First-principles data

When Hf2Zr3Ni2 (C2/m, No. 12) is calculated with r²SCAN, the unscreened Drude ħω_p is 2.74 eV, the smallest principal Drude plasma energy ħω_p is 2.44 eV, the lowest plasmon energy is 16.35 eV, the LSPR quality factor −ε′/ε″ (λ = 633 nm) is 0.01, the total solar absorptance of an opaque surface is 41 % and the daylight transmittance of a 10 nm film is 20 %. When SnO2 (I4/m, No. 87) is calculated with HSE06, the computed minimum direct energy gap is 3.85 eV, the computed band gap with SOC is 3.67 eV and the computed min. direct gap (incl. SOC) is 3.85 eV. In experiments on SnO2 (rutile, P42/mnm), the band gap is 3.8 eV (powder, UV-vis-NIR diffuse reflectance) and the band gap is 3.5 eV. We ran r²SCAN on Sc4BiSbSe2 (P2/m, No. 10) and found that its CIELAB lightness L* is 67, its a* coordinate in CIELAB color space is -2, its CIE b* is -3 and its C* is 4. When RbK2Na3Br6 (C2/m, No. 12) is calculated with r²SCAN+rVV10, the Na–Br nearest-neighbor distance is 2.97 Å, the K–Br nearest-neighbor distance is 3.24 Å and the Rb–Br nearest-neighbor distance is 3.31 Å. We ran r²SCAN on TiTa4Nb (P-3m1, No. 164) and found that its reflectivity for light of wavelength 450 nm is 44 %, its reflectivity for light of wavelength 550 nm is 39 %, its reflectivity for light of wavelength 633 nm is 57 % and its reflectivity for light of wavelength 650 nm is 62 %. When Rb2PaU3O12 (R-3m, No. 166) is calculated with r²SCAN, the 6d-projected electron count per U site in the occupied bands is 1.6, the occupied U 6d band centre relative to EF is -4.98 eV, the 5f-projected electron count per U site in the occupied bands is 2.5, the occupied U 5f band centre relative to EF is -3.39 eV, the 2p-projected electron count per O site in the occupied bands is 4.6 and the occupied O 2p band centre relative to EF is -3.89 eV. When TiWMn2 (P4/mmm, No. 123) is calculated with r²SCAN, the reflectivity for light of wavelength 450 nm is 60 %, the reflectivity for light of wavelength 550 nm is 62 %, the reflectivity for light of wavelength 633 nm is 63 % and the reflectivity for light of wavelength 650 nm is 62 %. When Tl2GeTe5 (P4/mbm, No. 127) is calculated with r²SCAN+rVV10, the 5s-projected electron count per Te site in the occupied bands is 1.8, the occupied Te 5s band centre relative to EF is -11.17 eV, the 5p-projected electron count per Te site in the occupied bands is 4.1 and the occupied Te 5p band centre relative to EF is -2.75 eV. We ran r²SCAN on Sc4SbAsTe2 (P2/m, No. 10) and found that its CIELAB lightness L* is 65, its a* coordinate in CIELAB color space is 0.00, its CIE b* is 1 and its C* is 1. We ran r²SCAN on Cr2AsP (Pmmn, No. 59) and found that its mean atoms-in-molecules (AIM) charge on Cr is 1.03 e, its mean atoms-in-molecules (AIM) charge on As is -0.91 e and its mean atoms-in-molecules (AIM) charge on P is -1.16 e. We ran r²SCAN+rVV10 on Ba2Rh3Bi4 (Fmmm, No. 69) and found that its 6p-projected electron count per Bi site in the occupied bands is 3.5 and its occupied Bi 6p band centre relative to EF is -2.90 eV. We ran r²SCAN on Sr2Mn3Sb2O2 (I4/mmm, No. 139) and found that its Sr 4d contribution to N(EF) in states per eV per Sr atom is 0.11, its Mn 3d contribution to N(EF) in states per eV per Mn atom is 0.44, its Sb 5s contribution to N(EF) in states per eV per Sb atom is 0.002, its Sb 5p contribution to N(EF) in states per eV per Sb atom is 0.010 and its O 2p contribution to N(EF) in states per eV per O atom is 0.057. We ran r²SCAN on PbLa3VO8 (Cmcm) and found that its 6s-projected electron count per Pb site in the occupied bands is 1.7, its occupied Pb 6s band centre relative to the VBM is -5.34 eV, its 6p-projected electron count per Pb site in the occupied bands is 1.0, its occupied Pb 6p band centre relative to the VBM is -2.56 eV, its 5d-projected electron count per La site in the occupied bands is 1.1 and its occupied La 5d band centre relative to the VBM is -2.13 eV. When MgZnAl (Imma) is calculated with r²SCAN, the interband ε2 at 0.5 eV is 158, the interband ε2 at 0.75 eV is 127, the interband ε2 at 1 eV is 58, the interband ε2 at 1.25 eV is 37, the interband ε2 at 1.5 eV is 32 and the interband ε2 at 2 eV is 22. When SrSc2(SeO3)4 (P-1, No. 2) is calculated with r²SCAN, the hole mass mh at 16 degrees from [1−10] is 1.5 m0, the hole mass mh at 15 degrees from [10−1] is 3.2 m0 and the hole mass mh at 21 degrees from [110] is 5.9 m0. We ran r²SCAN on La5MgIr3O16 (P-1, No. 2) and found that its me* along [1−10] is 11 m0 and its electron effective mass at 20° from the c axis is 35 m0.